Formula; Space group; lab value; Method; Result
YMn2H4; I41/a; -; DFT (r2SCAN); "largest atomic moment 3.14 μB; magnetisation 0.00 T; size of the spin polarisation at Fermi level 0.0 %; lead of parallel spins over the best other order -20 meV per magnetic atom"
FeCoCsO4; I-4, no. 82; -; r2SCAN+rVV10; volume 19.3 Å³/atom
NbB2; I41/amd; -; DFT (PBE); magnetic moment 0.00 μB/atom
NpOS; P4/nmm, no. 129; -; DFT (r2SCAN); magnetic moment 1.00 μB/atom
PtMgTe2Br2; P-3m1, no. 164; -; r2SCAN+rVV10; formation energy -1.04 eV/atom
ordered Ta0.4Nb0.6As0.4P0.6; P6_3/mmc, no. 194; -; DFT (r2SCAN); volume 16.5 Å³/atom
Zn2Au4Ca; I4/mmm, no. 139; -; DFT (r2SCAN); "density 12.46 g/cm³; energy above competing phases -7 meV/atom; cohesive energy 3.17 eV/atom; states at Fermi level 0.29 per eV per atom"
LiTi2F6; F222; -; r2SCAN+U; volume 14.1 Å³/atom
CaCO3; R3m; -; hybrid DFT (HSE06); calculated band gap 6.15 eV
BiCeBaKO6; F-43m, no. 216; -; DFT (r2SCAN); "density 6.44 g/cm³; energy above competing phases 7 meV/atom; cohesive energy 5.03 eV/atom"
Nb2SrRbO6; P4/mmm, no. 123; -; constrained RPA (on r2SCAN's bands without spin); "Hund's coupling J in the frontier d bands by constrained RPA 0.31 eV; ratio U/W of the frontier d bands by constrained RPA 0.88; repulsion U in the frontier d bands by constrained RPA 3.3 eV"
ZrNiS2; C2/m, no. 12; -; DFT (r2SCAN); volume 17.0 Å³/atom
NaCl-type CuBr; -; CuBr (F-43m): volume 23.09 Å³/atom (diffraction); rev-vdW-DF2; volume 19.2 Å³/atom
Li3Co2P3O11; P1, no. 1; -; r2SCAN+U; "largest atomic moment 2.62 μB; magnetisation 0.00 T; lead of parallel spins over the best other order -1 meV per magnetic atom"
Be2LiBO4; Pc, no. 7; -; DFT (r2SCAN); "density 2.97 g/cm³; energy above competing phases 41 meV/atom; cohesive energy 6.07 eV/atom"
TlHg2AuO4; I4/m; -; rev-vdW-DF2; formation energy -0.34 eV/atom